DFT results

PBEsol predicts that RbMg2AsSe in I-4m2 (remark: without LO-TO splitting) has a highest phonon wavenumber at q = 0 (without LO–TO splitting) of 318 cm-1.

PBEsol gives rhombohedral GaAlP2 in R3m (strained +3.6% in shear between [0001] and [1-100]) (remark: without LO-TO splitting) a highest phonon wavenumber at q = 0 (without LO–TO splitting) of 456 cm-1.

PET-OMat-S (machine-learned potential) predicts that monoclinic WTeMoO9 in P2/m (remark: without LO-TO splitting) has a highest phonon wavenumber at q = 0 (without LO–TO splitting) of 908 cm-1.

MACE-MPA-0 (machine-learned potential) gives tetragonal Sn2GeSi in P-4m2 (-1% (001) biaxial strain) (remark: without LO-TO splitting) a highest phonon wavenumber at q = 0 (without LO–TO splitting) of 299 cm-1.

LDA predicts that orthorhombic SiSn in Pmma (biaxially strained by -2.4% in the (001) plane, cell otherwise fixed) (remark: without LO-TO splitting) has a highest phonon wavenumber at q = 0 (without LO–TO splitting) of 454 cm-1.

PBE gives rutile-type zirconium dioxide in P42/mnm (using the SnO2 cell parameters) (remark: without LO-TO splitting) a highest phonon wavenumber at q = 0 (without LO–TO splitting) of 790 cm-1. In the lab, unstrained ZrO2 (monoclinic, P21/c) shows a highest zone-centre phonon of 753 cm⁻¹ (powder, Raman spectroscopy).

PET-MAD-S 1.6 (machine-learned potential) predicts that orthorhombic CdZnSeTe in Pmm2 (-2% (001) biaxial strain) (remark: without LO-TO splitting) has a highest phonon wavenumber at q = 0 (without LO–TO splitting) of 189 cm-1.

PBE gives tetragonal SnGeO4 in I-4 (remark: without LO-TO splitting) a highest phonon wavenumber at q = 0 (without LO–TO splitting) of 818 cm-1.

PET-OMAD-S (machine-learned potential) gives monoclinic Hf8C3N3 in C2/m (remark: without LO-TO splitting) a highest phonon wavenumber at q = 0 (without LO–TO splitting) of 665 cm-1.

PBE predicts that rhombohedral BTO in R-3 (remark: without LO-TO splitting) has a highest phonon wavenumber at q = 0 (without LO–TO splitting) of 662 cm-1. Experiment gives BaTiO3 (P4mm) a highest zone-centre phonon of 519 cm⁻¹ (polycrystal, Raman).

r²SCAN gives an atomically thin sheet of cadmium bromide (biaxial in-plane strain ε = +0.75%) (remark: without LO-TO splitting) a highest phonon wavenumber at q = 0 (without LO–TO splitting) of 177 cm-1.

PBE predicts that orthorhombic ZnSc2S2Se2 in Cmm2 (remark: without LO-TO splitting) has a highest phonon wavenumber at q = 0 (without LO–TO splitting) of 337 cm-1.

PET-MAD-S 1.6 (machine-learned potential) gives CsLuF4 in R-3m (remark: without LO-TO splitting) a highest phonon wavenumber at q = 0 (without LO–TO splitting) of 479 cm-1.

PBE predicts that rock-salt zirconium nitride in Fm-3m (+3% (001) biaxial strain) (remark: without LO-TO splitting) has a highest phonon wavenumber at q = 0 (without LO–TO splitting) of 498 cm-1.

PBEsol gives cubic hafnium silicate in F-43m ([111] axis strained uniaxially by -3.6%) (remark: without LO-TO splitting) a highest phonon wavenumber at q = 0 (without LO–TO splitting) of 1087 cm-1. In experiments on unstrained HfSiO4 (I41/amd), the highest zone-centre phonon is 1018 cm⁻¹ (Raman spectroscopy).

CHGNet 0.3.0 (machine-learned potential) predicts that trigonal K2PtC2 in P-3m1 (remark: without LO-TO splitting) has a highest phonon wavenumber at q = 0 (without LO–TO splitting) of 1726 cm-1. In experiments on it, the highest zone-centre phonon is 1840 cm⁻¹ (powder, Raman).

PET-MAD-S 1.6 (machine-learned potential) predicts that tetragonal NbBi in I41md (-0.8% (001) biaxial strain) (remark: without LO-TO splitting) has a highest phonon wavenumber at q = 0 (without LO–TO splitting) of 229 cm-1.

LDA gives Mg2CdZnO4 in P3m1 (at 3 GPa) (remark: without LO-TO splitting) a highest phonon wavenumber at q = 0 (without LO–TO splitting) of 661 cm-1.

PET-OMat-S (machine-learned potential) gives tetragonal CrMoN2 in P4/mmm (remark: without LO-TO splitting) a highest phonon wavenumber at q = 0 (without LO–TO splitting) of 450 cm-1.

PET-MAD-S 1.6 (machine-learned potential) predicts that In2PSb in Pmn21 (remark: without LO-TO splitting) has a highest phonon wavenumber at q = 0 (without LO–TO splitting) of 308 cm-1.

vdW-DF-C09 gives CuAu-I ordered InGaAs2 in P-4m2 (+0.75% biaxial strain in the (001) plane) (remark: without LO-TO splitting) a highest phonon wavenumber at q = 0 (without LO–TO splitting) of 233 cm-1.

r²SCAN+rVV10 predicts that CsCl-type LaAg (remark: without LO-TO splitting) has a highest phonon wavenumber at q = 0 (without LO–TO splitting) of 101 cm-1.

PET-MAD-S 1.6 (machine-learned potential) predicts that In2NSb in P-4m2 (remark: without LO-TO splitting) has a highest phonon wavenumber at q = 0 (without LO–TO splitting) of 404 cm-1.

PBEsol gives trigonal MgZnAsF in P3m1 (under 4 GPa) (remark: without LO-TO splitting) a highest phonon wavenumber at q = 0 (without LO–TO splitting) of 419 cm-1.

LDA predicts that beta-gallium nitride (remark: without LO-TO splitting) has a highest phonon wavenumber at q = 0 (without LO–TO splitting) of 553 cm-1. Experimentally, it has a highest zone-centre phonon of 552 cm⁻¹.

PET-MAD-S 1.6 (machine-learned potential) predicts that Ca3PSb in Pmm2 (-1.5% biaxial strain in the (010) plane) (remark: without LO-TO splitting) has a highest phonon wavenumber at q = 0 (without LO–TO splitting) of 283 cm-1.

PBE predicts that trigonal ScBN2 in P3m1 (remark: without LO-TO splitting) has a highest phonon wavenumber at q = 0 (without LO–TO splitting) of 1062 cm-1.

LDA predicts that trigonal SnSi4C5 in P3m1 (+1.6% (0001) biaxial strain) (remark: without LO-TO splitting) has a highest phonon wavenumber at q = 0 (without LO–TO splitting) of 917 cm-1.

PBE predicts that Sr2AgInO4 in P4/mmm (remark: without LO-TO splitting) has a highest phonon wavenumber at q = 0 (without LO–TO splitting) of 716 cm-1.

PBE gives chalcopyrite magnesium silicon phosphide in I-42d (-1.5% (001) biaxial strain) (remark: without LO-TO splitting) a highest phonon wavenumber at q = 0 (without LO–TO splitting) of 467 cm-1.

revTPSS predicts that an atomically thin sheet of molybdenum disulphide (remark: without LO-TO splitting) has a highest phonon wavenumber at q = 0 (without LO–TO splitting) of 469 cm-1.

PBEsol predicts that cubic Ti4CN3 in Pm-3m (under 2.5 GPa) (remark: without LO-TO splitting) has a highest phonon wavenumber at q = 0 (without LO–TO splitting) of 632 cm-1.